Calculated properties

compound; space group; case; functional; remark; result; expt.
CuAlTe2; I-42d; -; PBEsol; -; cell volume per atom 26.9 Å^3/atom; -
paraguanajuatite (Bi₂Se₃); -; 2D sheet, 3-layer; PBE+D3; -; E_vac − E_CBM 5.11 eV; -
MnCr2O4; I41md; neutral O vacancy (site 2 of 2), 28-atom cell, from the pure elements; BLYP; doubtful: it includes the strain energy of another functional's geometry; E_form 4.49 eV; -
Si(1 1 0) surface; -; hydrogen-terminated film, 7.7 Å thick; revTPSS; -; computed band gap 1.20 eV; bulk Si (Fd-3m): band gap 1.17 eV (indirect)
beta-Y₂Si₂O₇(1 1 0) surface; -; film thickness 16.1 Å; r²SCAN+rVV10; -; ionisation energy 6.56 eV; -
In2GaAlO6; R3; -; PBE+D3(BJ); -; m_e* 0.22 m0; -
monoclinic Ca₂Mn₃O₈; No. 12; -; MACE-MPA-0 (machine-learned potential); -; cell volume per atom 12.1 Å^3/atom; volume 11.53 Å³/atom (diffraction)
scheelite-type PbWO₄(0 0 1) surface; No. 88; film thickness 9.2 Å; PET-OMAD-S (machine-learned potential); -; surface energy σ 0.30 J/m2; -
hexagonal diamond (C); -; -; PET-OMat-S (machine-learned potential); -; compression modulus 426 GPa; C (diamond, Fd-3m): bulk modulus 440 GPa
orthorhombic ordered Mg₀.₂₅Zn₀.₇₅O(0 1 0) surface; No. 38; film thickness 11.9 Å; HSE06@PBE; -; computed lowest direct bandgap 0.204 eV; Mg0.25Zn0.75O (alloy, P63mc): band gap 3.83 eV (film, optical absorption)
orthorhombic Cd₃SeS₂(1 1 0) surface; No. 36; film thickness 6.3 Å; LDA; -; E_vac − E_CBM 4.31 eV; -
orthorhombic LiC; No. 71; -; PBEsol; -; cell volume per atom 11.6 Å^3/atom; volume 11.99 Å³/atom (diffraction)